r2SCAN+rVV10 run on cubic Rb₂MoO₄ [Fd-3m] finished: volume = 19.1 Å³ per atom; vs experiment: Rb2MoO4 (C2/m): volume = 20.24 Å³/atom (diffraction)
DFT-r2SCAN run on Mn2FeAl [Pmma] finished: largest atomic moment = 3.38 μB, magnetisation = 0.00 T, size of the spin polarisation at Fermi level = 0.00 %
DFT-r2SCAN run on Sr2TiSiO6 [Fm-3m] finished: density = 5.35 g/cm³, energy above competing phases = 85 meV/atom, cohesive energy = 6.28 eV/atom
r2SCAN+rVV10 run on Ac16Ga8AsN23 [P2] finished: bulk modulus = 116 GPa
DFT-r2SCAN run on tetragonal Ni₂Cu₇Be₈Sn [P4/nmm] (remark: the magnetic order is undecided) finished: magnetic moment = 0.00 μB per atom
DFT-HSE06 run on tetragonal Fr₂HgO₂ [I4/mmm] finished: theoretical least direct gap = 3.30 eV
DFT-HSE06 run on HgHfO3 [P21/m] finished: formation energy = -2.17 eV per atom
DFT-r2SCAN run on KV10S4 [P4/mmm] finished: mean surface energy of the equilibrium shape = 0.66 J/m², share of the equilibrium shape on its main form of face = 55 %, flatness of the equilibrium shape = 2.69, elongation of the equilibrium shape = 1, formation energy of a 5 nm particle = -0.564 eV per atom
DFT-r2SCAN run on rhombohedral Zr₃WRe₅ [R-3], (11-26) facet finished: surface energy = 2.99 J/m²
r2SCAN+rVV10 run on monoclinic Ba₂BeSiO₂N₂ [C2/m] finished: volume = 14.1 Å³ per atom
DFT-HSE06 run on orthorhombic OsAsP [Pmn2₁] finished: theoretical band gap = 1.15 eV
DFT-r2SCAN run on Gd4GaTe3 [P2/c] (remark: the magnetic order is undecided) finished: magnetic moment = 0.02 μB per atom
r2SCAN+rVV10 run on MoTe2 [Pmn21] finished: density = 7.46 g/cm³, energy above competing phases = 15 meV/atom, cohesive energy = 3.96 eV/atom, states at Fermi level = 0.22 per eV per atom; vs experiment: MoTe2 (P63/mmc): cohesive energy = 4.05 eV per atom (heats of formation); MoTe2 (hexagonal, P63/mmc): density = 7.7 g/cm³ (298 K)
DFT-r2SCAN run on tetragonal Cs₈(NO₂)(N₃)₇ [P4₂cm], (211) facet (remark: perhaps lowered by a distortion) finished: surface energy = 0.17 J/m²
r2SCAN+rVV10 run on trigonal Hg₂TaF₆ [P-31m] finished: formation energy = -2.66 eV per atom
DFT-PBEsol run on NaCu4Sb [F-43m] finished: bulk modulus = 99 GPa